r²SCAN+U gives lithium magnesium nickel oxide (LiMg2NiO4) (space group C2/m) a shear modulus of 111 GPa and a Young's modulus (Y) of 269 GPa.

r²SCAN+rVV10 gives GdIn11Ge6Te35Se (space group P1) a shear modulus of 6 GPa and a Young's modulus (Y) of 16 GPa.

r²SCAN predicts that Y2WOs3Si4 (space group C222) has a shear modulus of 78 GPa and a Young's modulus (Y) of 203 GPa.

r²SCAN gives α-BiBO a shear modulus of 32 GPa and a Young's modulus (Y) of 79 GPa.

r²SCAN predicts that lanthanum yttrium gallium oxide (La3Y2Ga3O12) (space group Ia-3d) has a shear modulus of 63 GPa and a Young's modulus (Y) of 165 GPa.

r²SCAN predicts that K4Ba10CuNb15O50 (space group P2/m) has a shear modulus of 54 GPa and a Young's modulus (Y) of 137 GPa.

r²SCAN+U predicts that copper tantalum molybdenum oxide (CuTa16Mo7O48) (space group P1) has a shear modulus of 61 GPa and a Young's modulus (Y) of 156 GPa.

r²SCAN gives NbW2B (space group Cmcm) a shear modulus of 178 GPa and a Young's modulus (Y) of 446 GPa.

r²SCAN gives RbSrCaNF2 (space group P3m1) a shear modulus of 28 GPa and a Young's modulus (Y) of 72 GPa.

r²SCAN+U gives La7BiNi8O16(O2)8 (space group P1) a shear modulus of 45 GPa and a Young's modulus (Y) of 119 GPa.

r²SCAN+rVV10 predicts that BaSrCuGaO3Se (space group P4/nmm) has a shear modulus of 50 GPa and a Young's modulus (Y) of 128 GPa.

r²SCAN predicts that Co3NiCu8 (space group P3m1) has a shear modulus of 68 GPa and a Young's modulus (Y) of 180 GPa.

r²SCAN+rVV10 predicts that zirconium tin oxide (ZrSn2O4) (space group P2_1/c) has a shear modulus of 44 GPa and a Young's modulus (Y) of 106 GPa.

Experimentally, Ga2O3 (C2/m) has a shear modulus of 79.9 GPa (single crystal, resonant ultrasound spectroscopy). Experimentally, Ga2O3 (β, C2/m) has a Young's modulus of 228 GPa (single crystal). r²SCAN+rVV10 gives gallia (Ga2O3) (space group R-3m) a shear modulus of 30 GPa and a Young's modulus (Y) of 80 GPa.

r²SCAN gives Fe6GeAs (space group P-6m2) a shear modulus of 52 GPa and a Young's modulus (Y) of 138 GPa.

r²SCAN+rVV10 predicts that Ag2CdSiTe2Se2 (space group C2) has a shear modulus of 14 GPa and a Young's modulus (Y) of 37 GPa.

r²SCAN predicts that potassium lanthanum oxide (KLa6O9) (space group R-3m) has a shear modulus of 25 GPa and a Young's modulus (Y) of 68 GPa.

r²SCAN predicts that scandium tungsten carbide (ScWC2) (space group Fd-3m) has a shear modulus of 202 GPa and a Young's modulus (Y) of 485 GPa.

r²SCAN gives NaBa3SrSiS4 (space group I-4) a shear modulus of 22 GPa and a Young's modulus (Y) of 55 GPa.

r²SCAN gives Nd2CdTe4 (space group Fd-3m) a shear modulus of 13 GPa and a Young's modulus (Y) of 36 GPa.

r²SCAN predicts that NiAu2Pb6 intermetallic (space group P-62m) has a shear modulus of 17 GPa and a Young's modulus (Y) of 48 GPa.

r²SCAN gives Ta2Si3N6 (space group R-3m) a shear modulus of 95 GPa and a Young's modulus (Y) of 227 GPa.

r²SCAN predicts that alpha-germanium(II) sulfide has a shear modulus of 29 GPa and a Young's modulus (Y) of 67 GPa.

r²SCAN+rVV10 gives potassium tantalum tungsten sulfide (KTaW5S12) (space group Pm) a shear modulus of 25 GPa and a Young's modulus (Y) of 61 GPa.

r²SCAN+rVV10 predicts that Y4ZrN4F2 (space group P-3m1) has a shear modulus of 93 GPa and a Young's modulus (Y) of 226 GPa.

r²SCAN predicts that molybdenum osmium carbide (MoOsC) (space group P6_3mc) has a shear modulus of 224 GPa and a Young's modulus (Y) of 558 GPa.

GGA-PBEsol gives Ac3Ni4Rh2B6C3 (space group I4/mmm) a shear modulus of 72 GPa and a Young's modulus (Y) of 191 GPa.

r²SCAN gives Er8Os5Cu3 intermetallic (space group Pmm2) a shear modulus of 29 GPa and a Young's modulus (Y) of 78 GPa.

r²SCAN predicts that aluminum orthovanadate (AlVO4) (space group R-3) has a shear modulus of 39 GPa and a Young's modulus (Y) of 91 GPa.

r²SCAN predicts that Zr2(CN2)N2 (space group Immm) has a shear modulus of 33 GPa and a Young's modulus (Y) of 92 GPa.

r²SCAN+U+rVV10 predicts that VSbO5 (space group P2_1) has a shear modulus of 41 GPa and a Young's modulus (Y) of 91 GPa.

r²SCAN gives TaInAl2 intermetallic (space group I4/mmm) a shear modulus of 86 GPa and a Young's modulus (Y) of 213 GPa.